formula; symmetry; case; method; V/N [Å^3/atom]; experiment
rhombohedral HgCdSeTe; R3m; -; PET-OMat-S (machine-learned potential); 33.4; -
trigonal AlIn5N6; P31m; -; WC; 14.8; -
InAlSb2; P3m1; -; rVV10; 33.5; -
monoclinic In4SiO8; C2/m; at 1.5 GPa; CHGNet 0.3.0 (machine-learned potential); 13.4; -
cubic AgZr3; Pm-3m; -; PBEsol; 20.5; AgZr3 (P4/mmm): volume = 20.78 Å³/atom (diffraction)
monoclinic AlGa2N3; Cm; -; MACE-MPA-0 (machine-learned potential); 11.3; -
trigonal AlGaAsSb; P3m1; at 1.5 GPa; PBEsol; 25.1; -
cubic InN; F-43m; -; SCAN; 15.5; InN (P63mc): volume = 15.39 Å³/atom (diffraction)
clinopyroxene MgGeO3; C2/c; +4.5% uniaxial strain along [001]; SevenNet-l3i5+D3(BJ) (machine-learned potential); 11.3; unstrained MgGeO3 (C2/c): volume = 10.88 Å³/atom (293 K, diffraction)
tetragonal NbHfO4; P-4m2; (001) in-plane biaxial strain of -1%; PET-MAD-S 1.6 (machine-learned potential); 10.6; -
Mg4ZnS5; C2/m; -; PBE; 17.6; -
tetragonal Al4CuRu; P4/mmm; -; r2SCAN; 16.4; -
alpha-Si3N4; -; -; PBE; 10.7; volume = 10.49 Å³/atom (diffraction)
gamma-AlTi; -; at 3 GPa; PBE; 15.8; -
monoclinic Ir3Te5Se; Cm; (010) in-plane biaxial strain of -0.8%; PET-MAD-S 1.6 (machine-learned potential); 23.3; -
trigonal Bi2Se; P-3m1; (10-10) in-plane biaxial strain of +1%; r2SCAN; 32.0; -
Lu4Ti3O12; R-3; -; r²SCAN+D3(BJ); 10.9; -
orthorhombic AlBN2; Pmmn; at 2 GPa; rev-vdW-DF2; 9.1; -
tetragonal Ru9WTa2; P4/mmm; (001) in-plane biaxial strain of +1%; PBEsol; 14.3; -
SnHfO4; Pnc2; -; LAK; 12.2; -
rhombohedral Al2AgTi; R3m; -; BLYP; 17.8; -
2H-GaCuO2; -; (0001) in-plane biaxial strain of +0.8%; PBE; 11.6; unstrained GaCuO2 (R-3m): volume = 11.32 Å³/atom (diffraction)
In2Al2SbAs3; Pm; -; PET-OMat-S (machine-learned potential); 28.0; -
AgIn2S4; I4/mmm; -; PBE; 23.5; -
galena (PbS); Fm-3m; at 2 GPa; r2SCAN; 25.8; PbS (Fm-3m) at ambient pressure: volume = 26.15 Å³/atom (diffraction)
monoclinic ZnCa2Ge3H2; Pm; (100) in-plane biaxial strain of +0.8%; PBEsol; 17.7; -
tetragonal ZnMgTe2; P-4m2; (110) in-plane biaxial strain of +2.4%; PBE; 32.5; -
rhombohedral Al4P3Sb; R3m; -2% uniaxial deformation along [0001]; PBE; 22.7; -
YSn3; Pm-3m; -; r2SCAN; 25.9; -
orthorhombic TaScO4; Pnc2; +1.6% uniaxial deformation along [001]; MACE-MPA-0 (machine-learned potential); 12.0; -
monoclinic Ni2Rb2O3F2; C2/m; -; PBE+U; 18.4; -
trigonal LaSbIn2O6; P-3m1; at 6 GPa; PBEsol; 14.4; -